## CsPb2F5 (space group I-4m2)
PBE0 results
theoretical energy gap: 5.1 eV

## AlGe2As3 (space group R3m)
DFT-r2SCAN results
theoretical energy gap: 0.0 eV

## Y3CoAl3Ge2 (space group P-62m)
DFT-r2SCAN results
theoretical energy gap: 0.0 eV

## SrAgSF (space group P4/nmm)
DFT-HSE06 results
theoretical energy gap: 2.3 eV

## BaNiO3-type barium titanium selenide
DFT-HSE06 results
theoretical energy gap: 0.0 eV
expt.: band gap 0.2 eV (polarised FTIR transmission)

## Si3H3OBr7·H2O (space group P1)
DFT-HSE06 results
theoretical energy gap: 5.3 eV

## Ta2MoOs (space group Fm-3m)
DFT-r2SCAN results
theoretical energy gap: 0.0 eV

## SrCaSb (space group Pnma)
r²SCAN+rVV10 results
theoretical energy gap: 0.0 eV

## Li3Sc3Te2O12 (space group R3)
DFT-HSE06 results
theoretical energy gap: 5.0 eV

## Y2Fe3Co (space group R-3m)
DFT-r2SCAN results
theoretical energy gap: 0.0 eV

## CsRbSr2F6 (space group R3)
GW (G₀W₀@r²SCAN) results
theoretical energy gap: 9.9 eV

## BaAg2O4 (space group Fmmm)
DFT-r2SCAN results
theoretical energy gap: 1.1 eV

## Pd5Br2Cl8 (space group C2/m)
DFT-HSE06 results
theoretical energy gap: 2.0 eV

## Hg3Te2I2 (space group C2)
G0W0 with spin-orbit coupling results
theoretical energy gap: 2.4 eV
expt.: Hg3Te2I2 (C2/c): band gap 1.93 eV

## Zr7Ti (space group P-6m2)
DFT-r2SCAN results
theoretical energy gap: 0.0 eV

## LN-type zinc tin trioxide
DFT-r2SCAN results
theoretical energy gap: 2.0 eV
expt.: band gap 3.4 eV